DFT-PBEsol run on HfTiRu2 (Fm-3m), +2.4% biaxial strain in the (001) plane finished: V/N = 15.9 Å³ per atom
DFT-PBEsol run on RbMgBi (P4/nmm), -1.5% biaxial strain in the (110) plane finished: V/N = 34.3 Å³ per atom
r²SCAN+SOC run on Rb2PdF5 (P4/mmm), +2.4% biaxial strain in the (100) plane finished: V/N = 20.0 Å³ per atom
rev-vdW-DF2 run on Ag2CuTaTe4 (P-42m), at 6 GPa finished: V/N = 26.3 Å³ per atom
PET-OMat-S (machine-learned potential) run on B2PAs (P-4m2), +1.5% biaxial strain in the (100) plane finished: V/N = 13.2 Å³ per atom
DFT-r2SCAN run on Cs2PbF6 (P-3m1), at 3 GPa finished: V/N = 18.1 Å³ per atom
r²SCAN0 run on Ga5AlN6 (C222) finished: V/N = 11.0 Å³ per atom
DFT-PBEsol run on Rb3Na2I5 (Immm) finished: V/N = 40.1 Å³ per atom
DFT-PBEsol run on strontium orthogermanate (Sr2GeO4) (Ama2) finished: V/N = 15.3 Å³ per atom
DFT-HSE06 run on stannite Cu2HgSiTe4 (I-42m), +2% biaxial strain in the (110) plane finished: V/N = 29.0 Å³ per atom
optB88-vdW run on MgTiIrZn (F-43m) finished: V/N = 15.3 Å³ per atom
DFT-HSE06 run on Rb3PSe4 (I-43m) finished: V/N = 35.8 Å³ per atom
DFT-PBEsol run on Pt3Si (C2/m) finished: V/N = 14.6 Å³ per atom
optB88-vdW run on Pd5AlGe (P4/mmm) finished: V/N = 15.6 Å³ per atom
r²SCAN+SOC run on In2Al2NP3 (Pmm2), +1.5% uniaxial strain along [010] finished: V/N = 20.1 Å³ per atom
r²SCAN+rVV10 run on GaS (R3m) finished: V/N = 21.5 Å³ per atom; vs observed: GaS (P63/mmc): volume = 21.57 Å³/atom (diffraction)
N12 run on PtIn2 (I4/mcm) finished: V/N = 20.2 Å³ per atom; vs observed: PtIn2 (Fm-3m): volume = 21.48 Å³/atom (diffraction)
DFT-r2SCAN run on Mn2Co4In3Ga3 (I4/mmm) (remark: doubtful) finished: V/N = 14.4 Å³ per atom
DFT-PBEsol run on ScGa2AlSb4 (C2/m) finished: V/N = 23.7 Å³ per atom
BLYP+D3 run on Rb2Li2OBr2 (I4/mmm) finished: V/N = 26.9 Å³ per atom
DFT (LDA) run on MnTe2 (P-3m1) (remark: doubtful) finished: V/N = 22.4 Å³ per atom; vs observed: MnTe2 (Pa-3): volume = 27.89 Å³/atom (diffraction)
DFT-r2SCAN run on InGaPAs (R3m) finished: V/N = 24.3 Å³ per atom
PET-OMat-S (machine-learned potential) run on LaMnCoGe2 (I-4m2) finished: V/N = 18.0 Å³ per atom
DFT (LDA) run on delta1-molybdenum mononitride finished: V/N = 9.7 Å³ per atom; vs observed: MoN (P63mc): volume = 10.01 Å³/atom (diffraction)
DFT-PBEsol run on Ca2PtN2 (I4/mmm) finished: V/N = 15.6 Å³ per atom
r²SCAN50 run on cadmium gallium selenide (CdGa2Se4) (P-42m) finished: V/N = 25.4 Å³ per atom; vs observed: CdGa2Se4 (I-4): volume = 25.28 Å³/atom (diffraction)
DFT-PBEsol run on Cd3ZnTe3S (Pmm2), +2% uniaxial strain along [001] finished: V/N = 30.0 Å³ per atom
vdW-DF3-opt2 run on BaPtZn2Si (I4mm) finished: V/N = 20.5 Å³ per atom
DFT-r2SCAN run on Bi2SnO5 (Cmc21) finished: V/N = 15.9 Å³ per atom
BEEF-vdW run on Cu2IrZn (P4/mmm) finished: V/N = 13.3 Å³ per atom
DFT-HSE06 run on Ca2NiPtN (P4/mmm) finished: V/N = 17.5 Å³ per atom
DFT-PBEsol run on In4Al2NSbAs4 (Pm), +1% uniaxial strain along [100] finished: V/N = 24.9 Å³ per atom